We ran DFT (r2SCAN) on K2Na3I5 in I4/mmm, No. 139 and found that its volume is 38.4 Å³ per atom.

We ran PBE+U on ZnCo2Mn2O8 in C2, No. 5 and found that its volume is 11.4 Å³ per atom.

We ran revPBE on Sr2HfTiN4 in C2/m, No. 12 and found that its volume is 14.0 Å³ per atom.

When Ag6SiMoO8 in R3, No. 146 is calculated with DFT (PBE), the volume is 15.8 Å³ per atom.

We ran rev-vdW-DF2 on MoReSe4 in P-6m2, No. 187 and found that its volume is 20.3 Å³ per atom.

We ran MEAM (force field) on CoPd in P-6m2 and found that its volume is 13.2 Å³ per atom.

In the lab, Si (Fd-3m) shows a volume of 20.02 Å³/atom (diffraction). We ran DFT (PBE) on β-tin silicon and found that its volume is 15.5 Å³ per atom.

When CsH2SbO4 in P2_1, No. 4 is calculated with DFT (PBE), the volume is 18.6 Å³ per atom.

We ran DFT (PBE) on In2GaAlSb4 in Fmm2, No. 42 (-1.5% isotropic strain within the (001) plane) and found that its volume is 32.7 Å³ per atom.

When Ge2ZrTiO8 in P2, No. 3 (+0.75% isotropic strain within the (001) plane) is calculated with DFT (r2SCAN), the volume is 11.7 Å³ per atom.

When Ti2TaW3 in P3m1 (+0.8% biaxial strain in the (0001) plane) is calculated with DFT (r2SCAN), the volume is 16.5 Å³ per atom.

When ZrVCSi in R3m, No. 160 is calculated with DFT (r2SCAN), the volume is 13.9 Å³ per atom.